DFT results

crystal	space group	case	method	remark	volume [Å³/atom]	measured
Ga2SeS	R3m	at 4.5 GPa	PBE+D3(BJ)	-	20.9	-
ZrW2TiSi4	Pmm2	-	DFT (PBEsol)	-	15.5	-
TaMoGeSi3	P4mm	-	PET-OMat-S (machine-learned potential)	-	14.6	-
L12 Fe3Pt	Pm-3m	-2% uniaxial strain along [001]	DFT (PBEsol)	-	12.3	unstrained Fe3Pt (Pm-3m): volume = 12.97 Å³/atom (diffraction)
Ga3As2Sb	P3m1	-	PET-OMat-S (machine-learned potential)	-	25.9	-
Li2TaNbO6	R-3, rhombohedral	-	DFT (PBEsol)	-	10.6	-
SnSi4C	Cm	-0.75% biaxial strain in the (010) plane	MACE-MPA-0 (machine-learned potential)	-	19.6	-
sodium peroxide (NaO)	P4_2/mmc, tetragonal	-	DFT (PBEsol)	-	16.0	NaO (P-62m): volume = 12.48 Å³/atom (diffraction)
Sc2InP3	P-6m2	-	DFT (PBEsol)	-	19.3	-
MgCd2ZnTe4	Pm, monoclinic	1.5 GPa	PET-OMAD-S (machine-learned potential)	-	31.3	-
MgCuO2	P-6m2	-	DFT (PBE)	-	11.2	-
AsAlO3	R3m, rhombohedral	3 GPa	DFT (PBE)	-	11.3	-
LaRu3Si2	P6/mmm, hexagonal	+3% strain applied along the [0001] axis	DFT (PBE)	-	17.0	unstrained LaRu3Si2 (P63/m): volume = 16.55 Å³/atom (diffraction)
TiTa	P-3m1, trigonal	-	EAM (force field)	-	17.8	-
PdNi2Si6	I4/mmm, tetragonal	4.5 GPa	DFT (PBEsol)	-	13.6	-
cubic germanium telluride	Fm-3m, cubic	-	rev-vdW-DF2	-	26.8	volume = 27.27 Å³/atom (diffraction)
ordered WS0.5Se1.5	P3m1, trigonal	+1% strain applied along the [1-100] axis	SevenNet-l3i5+D3(BJ) (machine-learned potential)	-	19.3	-
ordered NiSi0.25Ge0.75	Pm, monoclinic	biaxial ε∥ = -1%, (001) plane	DFT (PBE)	-	13.2	-
Ti3PtSi4	P2_1/m, monoclinic	-	PET-MAD-S 1.6 (machine-learned potential)	-	14.8	-
SrCaZr2O6	P4/mmm	-	DFT (PBE)	-	14.3	-
Ag3Al4	Amm2, orthorhombic	-	PET-MAD-S 1.6 (machine-learned potential)	-	16.8	-
HfSnS4	Imma, orthorhombic	-	DFT (PBEsol)	-	22.9	-
manganese (Mn)	Fm-3m, cubic	relaxed from fcc	DFT (PBE)	-	10.7	Mn (I-43m): volume = 12.21 Å³/atom (298 K, diffraction)
Ta2Mo2S5Se3	Pm, monoclinic	biaxial ε∥ = +1%, (001) plane	PBE+D3(BJ)	-	19.3	-
monoclinic Cr3Se4	-	-	DFT (LDA)	-	18.1	-
Au2InSb	P21/m	-	DFT (r2SCAN)	-	22.5	-
Sr2TiRuO6	P4/mmm, tetragonal	1.5 GPa	DFT (PBEsol)	doubtful	11.7	-
CuZnGe2O6	R3, rhombohedral	-	DFT (PBE)	-	10.0	-
TaWSi2	P4/mmm, tetragonal	-	DFT (PBE)	-	16.5	-
SrSnP	P4/nmm	-	DFT (PBE)	-	29.1	-
Pt4Bi7Sb	R3	-	DFT (PBE)	-	26.2	-
Rh2CdSn	Fm-3m, cubic	-	PET-MAD-S 1.6 (machine-learned potential)	-	16.5	-